Simulation summary

tetragonal HfZrO4 [P4/nbm] / DFT (r2SCAN) / inverse volume compressibility 227 GPa
LaPd2O4 [I41/a] / DFT (r2SCAN) / inverse volume compressibility 143 GPa
Na3ScF6 [P21/c] / DFT (r2SCAN) / inverse volume compressibility 48.3 GPa [measured: bulk modulus 46 GPa (single crystal, high-pressure single-crystal X-ray diffraction)]
orthorhombic La3CuAg [Cmcm] / DFT (r2SCAN) / inverse volume compressibility 41.3 GPa
TiSnSe2 [R-3m] / DFT (r2SCAN) / inverse volume compressibility 50.8 GPa
orthorhombic Nb2Co3Ni3 [Pmmm] / DFT (r2SCAN) / inverse volume compressibility 223 GPa
triclinic Ba4Ti11O26 [P1] / DFT (r2SCAN) / inverse volume compressibility 122 GPa
monoclinic Ag2GeO2F2 [C2/m] / DFT (r2SCAN) / inverse volume compressibility 90.0 GPa
Th(AsO4)Cl [C2/m] / DFT (r2SCAN) / inverse volume compressibility 92.4 GPa
monoclinic Mo2Cr3B4 [P21/c] / DFT (r2SCAN) / inverse volume compressibility 288 GPa
CuAu-ordered InGaSb2 / r2SCAN+rVV10 / inverse volume compressibility 49.9 GPa
triclinic C28H28CuN14 [P-1] / r2SCAN+rVV10 / inverse volume compressibility 15.8 GPa